When rock-salt germanium monoselenide [Fm-3m, cubic] is calculated with r²SCAN, the elastic shear modulus is 49.7 GPa, the modulus of elasticity is 118 GPa, the negative ratio of transverse to axial strain is 0.19, the crystallographic density Dx is 5.67 g/cm3, the modulus of hydrostatic compression is 62.6 GPa and the universal elastic anisotropy index is 1.0. In experiments on GeSe (Pnma), the density is 5.6 g/cm³ and the bulk modulus is 37.9 GPa.
When C10H10AuClN2S2 [C2/c, monoclinic] is calculated with r2SCAN+rVV10, the me* at 17° from [10−1] is 3.2 mₑ, the CB effective mass me* at 20° from the a* direction is 4.0 mₑ and the electron effective mass me* along the b direction is 5.0 mₑ.
When ordered Hf0.75Ti0.25S2 [R-3m, rhombohedral] is calculated with r2SCAN+rVV10, the cohesive energy with SOC is 5.74 eV per atom.
We ran r²SCAN on NbWPt14 [P4/mmm, tetragonal] and found that its ΔHf is -0.29 eV per atom.
When TlSrInF6 [Imma] is calculated with r2SCAN shifted to the HSE06 gap, the refractive index n along [100] at λ = 589 nm is 1.59, the refractive index nb at 589 nm is 1.57 and the refractive index for 589 nm light polarised parallel to the c-axis is 1.59.
We ran r2SCAN+rVV10 on C36H30As2N2O4Pd [P-1] and found that its electron effective mass at 24° from the b axis is 5.0 mₑ, its effective electron mass at 3° to the c direction is 6.4 mₑ and its CB effective mass me* at 4° from the a* direction is 33 mₑ.
When Y2InAl2 [Cmmm, orthorhombic] is calculated with r²SCAN, the density of states at the Fermi level is 0.52 per eV per atom.
We ran r²SCAN on TiTaMn [I4mm, tetragonal] and found that its ΔHf is -0.06 eV per atom.